DFT results

Formula & Space group & System & measured & Theory & Remark & Result \\
\hline
L21-TiNi2Al & - & - & - & DFT-PBE & without LO-TO splitting & highest-frequency Γ mode without LO–TO splitting 314 cm⁻¹ \\
alpha-PbO2-type SnO2 & - & - & SnO2 (Pbcn): band gap = 3.74 eV (film, optical transmission) & HSE06@PBE & - & theoretical bandgap 2.6 eV \\
hexagonal HgO & - & biaxially strained by -1.5% in the (0001) plane & - & MACE-MPA-0+D3(BJ) (machine-learned potential) & - & lowest Γ-point phonon frequency excluding acoustic modes (imaginary reported as negative) 42.90 cm⁻¹ \\
Ga4P2AsSb & P-42m & - & - & DFT (LDA) & - & Debye temperature from elastic constants 356.7 K \\
Cd4TeS3 & P-43m & +0.8% uniaxial strain along [111] & - & DFT-PBEsol & - & theoretical bandgap 0.6 eV \\
ordered Mg0.4Zn0.6O & Cm & biaxially strained by +2.4% in the (001) plane & - & MACE-MPA-0 (machine-learned potential) & - & strain energy per atom 5.988 meV atom⁻¹; average in-plane stress (σ_xx + σ_yy)/2 (tensile > 0) 3.159 GPa \\
Zn2Hg2S3Se & Pmm2 & -0.8% uniaxial strain along [100] & - & SevenNet-l3i5+D3(BJ) (machine-learned potential) & - & atomic volume 23 Å³ per atom \\
ordered Sn0.4Ge0.6S & C2/m & - & - & DFT-PBE & - & S-site bond length averaged over the 6 nearest neighbours 2.808 Å \\
In2NSb & P-4m2 & - & - & DFT-PBE & doubtful & DOS within ~0.2 eV of E_F 0.389 states/eV per atom \\
HfSe2 & P63/mmc & - & - & optB88-vdW & - & B_0 37 GPa \\
Ti2InN MAX phase & - & +1.5% strain applied along the [0001] axis & - & PET-OMAD-S (machine-learned potential) & - & strain energy per atom 1.566 meV atom⁻¹; σ (uniaxial, tension positive) 2.579 GPa \\
NbCd3 & Pm-3m & - & volume = 18.72 Å³/atom (diffraction) & MACE-MPA-0 (machine-learned potential) & - & atomic volume 20 Å³ per atom \\
Bi2FeAlO6 & R-3 & - & - & DFT-PBEsol & doubtful & CBM effective mass 3.66 m_e \\
Al2CS & R3m & -0.5% strain applied along the [1-100] axis & - & DFT-PBEsol & - & lowest Γ-point phonon frequency excluding acoustic modes (imaginary reported as negative) 141.9 cm⁻¹ \\
Bi2S3 & - & sheet, +1.2% biaxial strain in its plane & - & DFT-PBEsol & - & strain energy per atom 2.147 meV atom⁻¹; mean normal membrane stress (tension positive) 1.092 N/m \\
ordered W0.5Mo0.5S2 & Pm & biaxially strained by -0.5% in the (001) plane & - & PBE+D3(BJ) & - & longest S bond length in the first coordination shell 2.404 Å; lattice strain Δd/d_0 of the (001) planes 0.260 % \\